DFT results

We ran r2SCAN+D3(BJ) on Si at the S position (Si_S) in 1T-HfS₂ (1 of 18 replaced) (remark: doubtful: the moment doesn't fit the electron count, so bands are partly filled on this k-mesh) and found that its net spin moment of the cell is 1.75 μB and its largest spin moment on one atom is 0.650 μB.

We ran PBEsol on triclinic CuO₆TaV in P1 (remark: not the ground state; doubtful: the cells may differ in a second way, such as a distortion that only some of them made, so their differences needn't come from the stated change) and found that its volume is 11.5 Å³ per atom.

We ran PET-OMat-S (machine-learned potential) on Ni at the Zn position (Ni_Zn) in monoclinic Pt₇Sr₃Zn₂ in C2/m (1 of 6 replaced) and found that its substitution energy is 0.78 eV.

When a monoclinic N₆ScY₂Zr₃(010) slab in C2/m (film 9.8 angstroms in thickness) is calculated with PET-OMat-S (machine-learned potential), the surface energy is 2.00 J/m².

We ran PBEsol+DMFT on Ru at the Pt position (Ru_Pt) in L12 Cu₃Pt (1 of 8 replaced) and found that its largest lasting moment of a d shell in the paramagnet is 0.628 μB and its largest instantaneous moment of a d shell is 1.557 μB.

When neutral antisite Ge on the Sn sublattice (Ge_Sn) (site 2 of 2) in triclinic Ge₂Se₁₀Sn₃ in P1̄ (periodic cell with 30 atoms) is calculated with r2SCAN+D3(BJ), the mean outward shift of the defect site's first shell of neighbours is -0.112 Å and the largest shift of a host atom is 0.127 Å.

We ran r2SCAN+rVV10 on a trigonal MnO₆SrTe(112̄0) slab in P312 (film 5.1 angstroms in thickness) and found that its electron affinity is 4.99 eV.

When the (11-20) surface of Sr2NiCuP2 in P-6m2 (9.9 Å film) is calculated with rMS-RPBEl, the work function is 3.03 eV.

We ran SCAN on In at the Cd position (In_Cd) (site 1 of 5) in monoclinic Cd₅HgS₃Se₃ in Cm (1 of 15 replaced) (remark: doubtful: it includes the strain energy of another functional's geometry) and found that its substitution energy is 0.67 eV.

We ran HSE06 on K2IrF6 in P-3m1 and found that its calculated widest gap near the Fermi level is 2.504 eV, its calculated gap between filled and empty levels is 1.945 eV and its largest spin moment on one atom is 0.797 μB.

We ran r2SCAN on Co at the Pd position (Co_Pd) in B19 PdTi (25% Co doping) and found that its lattice constant a is 4.451 Å, its lattice constant b is 2.792 Å, its lattice constant c is 4.784 Å, its mean distance from the doped site to its 12 nearest neighbours is 2.754 Å and its change in volume per atom is -3.741 %.

We ran r2SCAN on a substitutional Rh dopant (Rh_Si) (site 3 of 3) in open-framework Si (Si24) (1 of 36 replaced) and found that its net spin moment of the cell is 1 μB and its largest spin moment on one atom is 0.125 μB.

When a freestanding sheet of monoclinic S₃SeZr₂ in C2/m (1-layer-thick film) is calculated with HSE06+D3, the calculated smallest direct gap is 1.720 eV.

When Sr4Fe4O11 in Cmmm is calculated with r2SCAN (remark: not the ground state), the density of states within about 0.4 eV of the Fermi level is 0.185 states/eV per atom, the spin polarisation near the Fermi level is -41.28 % and the largest spin moment on one atom is 3.744 μB. Measurements on it find an ordered moment of 3.55 μB (for Fe, the largest, as the other Fe site stays paramagnetic).

When Hf at the W position (Hf_W) in 2H-Te₂W (1 of 8 replaced) is calculated with r2SCAN+rVV10, the lattice constant a is 3.578 Å, the lattice constant c is 14.11 Å, the mean distance from the doped site to its 6 nearest neighbours is 2.822 Å and the change in volume per atom is 1.457 %.

When monoclinic HfTiV₁₀ in C2/m is calculated with SOGGA, the volume is 13.9 Å³ per atom.

When a freestanding sheet of orthorhombic AsSbTe₃ in Pnma (3 layers thick) is calculated with r2SCAN+D3(BJ), the cleavage energy is 0.39 J/m².

When an orthorhombic CdPb₃SeTe₃(010) slab in Amm2 (film 17.6 angstroms in thickness) is calculated with r2SCAN, the surface energy is 0.36 J/m².

We ran r2SCAN on a neutral Se-on-Te antisite in Zn4S2SeTe in Pmm2 (32-atom cell) and found that its mean outward shift of the defect site's first shell of neighbours is -0.129 Å and its largest shift of a host atom is 0.132 Å.

We ran vdW-DF2 on orthorhombic Ag₁₄AuZn in Amm2 and found that its density of states within about 0.4 eV of the Fermi level is 0.251 states/eV per atom.

We ran PBEsol on an orthorhombic BNTi₂(100) slab in Cmcm (film 6.2 angstroms in thickness) and found that its surface energy is 3.23 J/m².

We ran LDA on a trigonal Co₅Pd(101̄0) slab in P3̄m1 (film 4.4 angstroms in thickness) and found that its work function is 4.79 eV.

We ran PBEsol on the (101) surface of rutile WO2 in P42/mnm (9.4 Å film) and found that its work function is 3.87 eV. In the lab, WO2 (P21/c) shows a work function of 4.95 eV.

We ran r2SCAN+rVV10 on a sheet of Mg2Ga2S5 in P-3m1 (2 layers) and found that its ionization potential is 5.74 eV.

When neutral antisite Zr on the In sublattice (Zr_In) in tetragonal AgInZr₂ in I4/mmm (supercell size: 32 atoms, reference: pure elements) is calculated with LDA (remark: doubtful: it includes the strain energy of another functional's geometry), the formation energy is 1.26 eV.

When a tetragonal Hf₂IrTa(110) slab in P4/mmm (film 4.6 angstroms in thickness) is calculated with r2SCAN, the mean distance to the nearest neighbour is 2.688 Å, the distance between the film's outermost nuclei is 2.495 Å and the shortest distance between two atoms is 2.661 Å.

We ran LDA on orthorhombic Cu₃S₅Sr₂ in Immm and found that its volume is 19.0 Å³ per atom.

When HfNi2Si2 in I4/mmm is calculated with PBEsol, the density of states within about 0.4 eV of the Fermi level is 0.563 states/eV per atom.

We ran PBEsol on a triclinic Al₂Au₈Zn(001) slab in P1̄ (film 13.2 angstroms in thickness) and found that its density of states within about 0.2 eV of the Fermi level is 0.333 states/eV per atom.

We ran HSE06 on Ga at the Mg position (Ga_Mg) in monoclinic Cd₃MgSSe₃ in Cm (1 of 4 replaced) and found that its calculated widest gap near the Fermi level is 1.506 eV and its calculated gap between filled and empty levels is 0.000 eV.

We ran LDA on a cubic AgAuGaSc(110) slab in F4̄3m (film 9.2 angstroms in thickness) and found that its work function is 4.31 eV.

When cubic Al₄Co₈ScZr₃ in Pm3̄m is calculated with HSE06, the net magnetic moment is 0.57 μB per atom.